According to DFT-PBEsol, TiNbCN (space group R3m) has a formation energy from the elements of -1.2 eV atom⁻¹.
At the DFT-PBE level, LiBiO3 (space group R-3c) (remark: doubtful: it includes the strain energy of another functional's geometry) shows a formation energy from the elements of -1.1 eV atom⁻¹.
At the PET-OMat-S (machine-learned potential) level, Co3PdSi4 (space group R3) shows a formation energy from the elements of -0.5 eV atom⁻¹.
According to DFT (LDA), SiGe3 (space group R3m) has a formation energy from the elements of 0.0 eV atom⁻¹.
At the DFT-PBE level, NbZr2HfO8 (space group No. 115) shows a formation energy from the elements of -3.1 eV atom⁻¹.
According to PBE+D3(BJ), GeSSe (space group No. 156) has a formation energy from the elements of -0.3 eV atom⁻¹.
At the PET-OMat-S+D3(BJ) (machine-learned potential) level, SnTiZr2S8 (space group No. 12) (C2/m configuration, 33% heteroatomic pairs) shows a formation energy from the elements of -1.3 eV atom⁻¹.
At the DFT-PBEsol level, AuCu2Cl3 (space group No. 164) shows a formation energy from the elements of -0.1 eV atom⁻¹.
According to DFT-PBE, BaSc4Si3 (space group P4/mmm) has a formation energy from the elements of -0.5 eV atom⁻¹.
At the PW91 level, ZrSn3S8 (space group R-3m) shows a formation energy from the elements of -0.7 eV atom⁻¹.
According to DFT-PBE, Al4PAs3 (space group No. 8) (Cm configuration, 46% heteroatomic pairs) has a formation energy from the elements of -0.5 eV atom⁻¹.
According to DFT-PBE, Pb4MgSe3Te2 (space group No. 8) has a formation energy from the elements of -0.6 eV atom⁻¹.
At the DFT-PBEsol level, Co7Fe3 (space group No. 38) shows a formation energy from the elements of 0.1 eV atom⁻¹.
At the PET-OMat-S (machine-learned potential) level, MnW (space group No. 65) shows a formation energy from the elements of 0.1 eV atom⁻¹.
According to DFT-r2SCAN, SiC (space group Pmma) has a formation energy from the elements of 0.5 eV atom⁻¹. Measurements on SiC (β, cubic, F-43m) find a formation enthalpy of -65.3 kJ/mol (298 K).
According to vdW-DF2, CuNi4Co2Fe (space group No. 25) (remark: doubtful: it includes the strain energy of another functional's geometry) has a formation energy from the elements of 0.1 eV atom⁻¹.
At the DFT-PBEsol level, CoLa2O4 (space group No. 65) (remark: not the ground state) shows a formation energy from the elements of -2.7 eV atom⁻¹.
At the DFT-PBE level, spinel TiFe2O4 (space group No. 227) shows a formation energy from the elements of -1.8 eV atom⁻¹. Experiment gives TiFe2O4 (Fd-3m) a formation enthalpy of -1515 kJ/mol (298 K).
At the SevenNet-0 (machine-learned potential) level, SnO2 (space group No. 87) shows a formation energy from the elements of -1.6 eV atom⁻¹. In experiments on SnO2 (rutile, P42/mnm), the formation enthalpy is -138.8 kcal/mol.
According to RPBE, Mg2GeSiO6 (space group No. 146) (remark: doubtful: it includes the strain energy of another functional's geometry) has a formation energy from the elements of -2.2 eV atom⁻¹.
At the PET-OMat-S (machine-learned potential) level, GeSb2SeTe3 (space group Imm2) shows a formation energy from the elements of -0.1 eV atom⁻¹.
According to DFT (LDA), Pb3SnI8 (space group P3m1) (remark: doubtful: it includes the strain energy of another functional's geometry) has a formation energy from the elements of -0.9 eV atom⁻¹.
At the rev-vdW-DF2 level, HgI (space group No. 216) shows a formation energy from the elements of -0.1 eV atom⁻¹. In the lab, Hg2I2 (D3_1 type, I4/mmm) shows a formation enthalpy of -119.1 kJ/mol, or -0.3086 eV/atom (298.15 K).
At the DFT-PBEsol level, Pt3Ta5Si8 (space group No. 6) shows a formation energy from the elements of -0.5 eV atom⁻¹.
At the DFT-PBE level, LaZn (space group Pm-3m) shows a formation energy from the elements of -0.3 eV atom⁻¹. When it is measured, the formation enthalpy is -60 kJ/mol (give or take 0.053, at 298 K, by solution calorimetry in tin).
According to DFT-r2SCAN, Ge2SbScS5 (space group P3m1) (remark: doubtful: it includes the strain energy of another functional's geometry) has a formation energy from the elements of -0.7 eV atom⁻¹.
According to PET-MAD-S 1.6 (machine-learned potential), SbGa3AlP5 (space group R3m) has a formation energy from the elements of -0.3 eV atom⁻¹.
According to DFT (LDA), CrWTaC (space group No. 156) has a formation energy from the elements of 0.1 eV atom⁻¹.
At the PET-OMat-S (machine-learned potential) level, GaIn3N4 (space group No. 160) shows a formation energy from the elements of 0.0 eV atom⁻¹.
According to DFT-r2SCAN, Pb2CaTeO6 (space group No. 225) has a formation energy from the elements of -1.8 eV atom⁻¹.
According to DFT-PBEsol, InSc2N3 (space group No. 71) (remark: doubtful: it includes the strain energy of another functional's geometry) has a formation energy from the elements of -1.3 eV atom⁻¹.
At the DFT-r2SCAN level, InAl2GaP3Sb (space group P1) shows a formation energy from the elements of -0.5 eV atom⁻¹.